PRe2 [Pnma] by r²SCANh → formation energy -0.35 eV per atom
As2Mn2Zn [P-3m1], single point on the r2SCAN geometry by GLLB-SC → theoretical lowest direct bandgap 1.10 eV
L12 IrMn3 by r2SCAN → Mn spin magnetic moment m_s 3.75 μB; vs measured: ordered moment = 2.6 μB (L12 (AuCu3 type), for Mn)
rock-salt EuSe [Fm-3m] by r²SCAN0 → polycrystalline shear modulus G 32.2 GPa, Young's modulus (isotropic average) 78.5 GPa, Poisson's ratio (polycrystalline average) 0.219, elastic constant C11 112 GPa, elastic constant C12 13.5 GPa, elastic constant C13 13.5 GPa; vs measured: C11 = 116 GPa (cubic, 77 K), C12 = 12 GPa (cubic, 77 K)
wurtzite BeO [P63mc], on the r2SCAN structure by G0W0@HSE06 → theoretical E_gap 11.55 eV; vs measured: band gap = 10.6 eV
In2O4Sr [Pnma] by B3LYP → length of lattice vector a 9.960 angstrom, lattice parameter b 3.303 angstrom, lattice parameter c 11.624 angstrom; vs measured: a = 9.809, b = 3.265, c = 11.449 Å (diffraction, on the paper's own axes)
orthorhombic BH4Li by AM05 → formation energy -0.29 eV per atom; vs measured: formation enthalpy = -190.8 kJ/mol (298 K)
AlO3Sm perovskite by optB88-vdW → elastic constant C33 379 GPa, elastic constant C44 140 GPa, elastic constant C66 144 GPa
B3Ca4O10Pr [Cm] by BLYP → electronic contribution to the dielectric constant 3.14
ClK by r²SCAN0 → TO phonon wavenumber at the Brillouin zone centre 144 cm-1; vs measured: zone-centre TO phonon = 142.5 cm⁻¹ (NaCl structure, hyper-Raman)
TiAl3-type Pt3V by revPBE+D3 → formation energy -0.47 eV per atom; vs measured: formation enthalpy = -110 kJ/mol (direct synthesis calorimetry at 1473 K)
rock-salt EuS [Fm-3m] by BEEF-vdW → formation energy -2.20 eV per atom; vs measured: formation enthalpy = -443.5 kJ/mol (rock-salt, 298 K)
PtAs2 [Pa-3], on the r2SCAN structure by CAM-B3LYP → theoretical lowest direct bandgap 3.52 eV
Mn5Si3-type Zr5Si3 [P63/mcm] by optB86b-vdW → formation energy -0.84 eV per atom; vs measured: formation enthalpy = -613 kJ/mol
CdCsTe3Tm [Cmcm] by PBE → length of lattice vector a 4.512 angstrom, lattice parameter b 17.374 angstrom, lattice parameter c 11.810 angstrom; vs measured: a = 4.457, b = 16.824, c = 11.696 Å (293 K, diffraction, on the paper's own axes)
MnO4V2 [Fd-3m] by BLYP → theoretical E_gap 0.00 eV